Computed values

Q: What does GW (G₀W₀@PBEsol) give for Mg3Zn2O5 (I4/mmm)?
A: The calculated energy gap is 4.1 eV.

Task: estimate the r²SCAN result for Al<sub>2</sub>GaN<sub>3</sub> (I-4m2).
Answer: calculated energy gap 3.8 eV
Experimentally, Al2GaN3 (alloy, P63mc) has a band gap of 4.87 eV (film, optical transmittance and reflectance).